First-principles data

Within DFT-r2SCAN, YCuOSe in P4/nmm is found to have a volume of 16.4 Å³/atom.

The (0001) face of IrRhPd in P-3m1 (d_slab = 13.3 Å) was studied in DFT-HSE06, where its density of states within about 0.2 eV of the Fermi level equals 0.954 states/eV per atom.

The (001) face of Mg2Au2Ag3 in C2/m (d_slab = 12.9 Å) was studied in DFT-r2SCAN, where its mean distance to the nearest neighbour equals 2.766 Å, its distance between the film's outermost nuclei equals 11.89 Å and its shortest distance between two atoms equals 2.722 Å.

C substituting for S in zinc-blende CdS in F-43m (1 in 16) was studied in DFT (LDA), where its net spin moment of the cell equals 2 μB and its largest spin moment on one atom equals 1.013 μB.

Within DFT (LDA), the (001) face of Bi2Te2Se in P2_1/m (d_slab = 11.9 Å) (remark: doubtful: the gap is so narrow that the bands may be crossed or inverted) is found to have a theoretical smallest direct gap of 0.318 eV. In experiments on bulk Bi2Te2Se (tetradymite, rhombohedral, R-3m), the band gap is 0.26 eV (powder, 300 K, diffuse reflectance FT-IR).

TiRhGe in P6_3/mmc was studied in r2SCAN+D3(BJ), where its volume equals 14.4 Å³/atom.

Within rVV10, a sheet of At in Cmce (2 layers) is found to have a theoretical smallest direct gap of 0.688 eV.

A (101) slab of BaMgAu (thickness: approx. 12 Å, indexing: ordered cell, substitution: Si for outermost Au) was studied in BEEF-vdW, where its density of states within about 0.2 eV of the Fermi level equals 0.691 states/eV per atom.

Within vdW-DF2, bismuth substituting for lead (Bi_Pb) (site 2 of 2) in PbO in P2_12_12_1 (on 1 of 16 sublattice sites) is found to have a theoretical widest gap near the Fermi level of 1.772 eV and a theoretical gap between filled and empty levels of 0.000 eV. As measured, undoped PbO (litharge (α, tetragonal), P4/nmm) has a band gap of 1.9 eV.

Within DFT-HSE06, neutral antisite rhodium on the iridium sublattice (Rh_Ir) (site 2 of 3) in Ir5RhAl6 in Cmmm (calculated in a cell of 36 atoms) is found to have a density of states within about 0.4 eV of the Fermi level of 0.190 states/eV per atom.

Within DFT (LDA), the (10-10) face of CoPt2Ni3 in P-3m1 (d_slab = 4.6 Å) (remark: doubtful: it includes the strain energy of another functional's geometry) is found to have a surface energy of 2.81 J/m2.

Within DFT-r2SCAN, the (110) face of CoPt8 in I4/mmm (d_slab = 11.7 Å) is found to have a theoretical band gap of 0.00 eV.

W3P in I-42m was studied in DFT-r2SCAN, where its lattice constant a equals 9.823 Å and its lattice constant c equals 4.822 Å. Experiment gives it a = 9.858, c = 4.8 Å (α-V3S type).

Within DFT-PBEsol, HgCdSeTe in R3m is found to have a lattice constant a of 4.472 Å and a lattice constant c of 21.84 Å.

A (101) slab of Mn3N2 (~11 Å thick, outermost Mn replaced by Fe) was studied in HSE03 (remark: doubtful: this k-mesh is coarse for a metal), where its work function equals 4.26 eV.

Within DFT-HSE06, vanadium substituting for tin in CdSnO3 in Pnma (on 1 of 8 sublattice sites) is found to have a theoretical gap between filled and empty levels of 2.158 eV, a net spin moment of the cell of 1 μB and a largest spin moment on one atom of 0.866 μB.

Within DFT-PBEsol, the (100) face of Ca2Pt2Ge in Fdd2 (d_slab = 9.7 Å) is found to have a density of states within about 0.2 eV of the Fermi level of 0.575 states/eV per atom.

Within DFT-r2SCAN, neutral carbon at an interstitial site (C_i) in Hf6Al2N in Fm-3m (calculated in a cell of 36 atoms) is found to have a density of states within about 0.4 eV of the Fermi level of 0.648 states/eV per atom.

Within DFT-r2SCAN, the (100) surface of Nb2Se in C2/m (6.9 Å film) is found to have a work function of 3.81 eV.

Within r2SCAN+SOC, WMoGe2Si2 in Amm2 is found to have a density of states within about 0.4 eV of the Fermi level of 0.149 states/eV per atom.

Within DFT-r2SCAN, RhCo3Pt in R3m is found to have a density of states within about 0.2 eV of the Fermi level of 0.858 states/eV per atom, a spin polarisation near the Fermi level of -55.59 % and a largest spin moment on one atom of 2.119 μB.

Within DFT-r2SCAN, the (11-20) face of Ba6NiAu in P-31c (d_slab = 7.7 Å) is found to have a work function of 2.28 eV.

PtNi3Al4 in I4/mmm was studied in DFT-HSE06, where its theoretical band gap equals 0.00 eV.

Within HISS, manganese substituting for chromium (Mn_Cr) in V3Cr in P4/mmm (on 1 of 8 sublattice sites) is found to have a density of states within about 0.4 eV of the Fermi level of 0.813 states/eV per atom.